When LaAl<sub>4</sub> [I4/mmm] is calculated with PET-OMat-S (machine-learned potential), the average volume per atom is 21.3 A^3/atom.
We ran RPBE on HfTi2N3 [C2/m] (C2/m order) and found that its average volume per atom is 10.6 A^3/atom.
We ran DFT (PBEsol) on zinc-blende ZnS [F-43m] (+2% uniaxial strain along [111]) and found that its average volume per atom is 19.4 A^3/atom. Experiment gives unstrained ZnS (F-43m) a volume of 19.78 Å³/atom (diffraction).
When MgCoO2 [Pmmm] (-1% biaxial strain in the (100) plane) is calculated with rigid-ion Morse (force field), the average volume per atom is 9.4 A^3/atom.